## ilmenite-type zinc metatitanate [R3̄]
SevenNet-0 (machine-learned potential) results
atomic volume: 10.7 A^3/atom

## ordered AlAs₀.₅P₀.₅ [P4̄m2]
PET-MAD-S 1.6+D3(BJ) (machine-learned potential) results
atomic volume: 21.4 A^3/atom

## Cu₂LiF₅ [Cmcm]
PET-OMat-S (machine-learned potential) results
atomic volume: 12.5 A^3/atom

## PTeAsSe₂ [Cm]
PBE+D3(BJ) results
atomic volume: 23.1 A^3/atom

## Cu₂Mn [P3̄m1]
PBE results
atomic volume: 11.5 A^3/atom

## SiGe [Cmc21]
Tersoff (force field) results
atomic volume: 21.3 A^3/atom

## beta-GaS [P63/mmc]
PBE+D3(BJ) results
atomic volume: 21.6 A^3/atom
expt.: volume 21.57 Å³/atom (diffraction)

## AlInO₃ [Cm]
PBEsol results
atomic volume: 11.1 A^3/atom